Computed values

| Crystal | Space group | measured | Theory | Cell volume per atom [A^3/atom] |
|---|---|---|---|---|
| WMo2 | C2/m | - | SevenNet-l3i5 (machine-learned potential) | 16.1 |
| Mo2WO9 | P-3m1 | - | PET-OMAD-S (machine-learned potential) | 13.7 |
| CoAgCu | P21/m | - | EAM (force field) | 13.7 |
| InGaPAs | Pmm2 | - | MS2 | 24.2 |
| half-Heusler yttrium platinum antimonide | - | volume = 23.05 Å³/atom (diffraction) | PET-OMAD-S (machine-learned potential) | 23.2 |
| Cu3Sn | P63/mmc | Cu3Sn (Cmcm): volume = 14.29 Å³/atom (293 K, diffraction) | MACE-MPA-0 (machine-learned potential) | 14.5 |
| Ag4AlIn3 | P-6m2 | - | PET-OMAD-S (machine-learned potential) | 19.1 |
| Sc5GaN6 | C2/m | - | DFT-PBEsol | 10.9 |
| Si4Ge3C | P3m1 | - | DFT-PBE | 18.9 |
| Ge2SnSiO8 | P-1 | - | rigid-ion Morse (force field) | 9.7 |
| PdSn4 | Ccce | volume = 23.55 Å³/atom (diffraction) | DFT-PBE | 25.5 |
| strontium aluminum niobate | P4/mmm | - | DFT-PBEsol | 11.9 |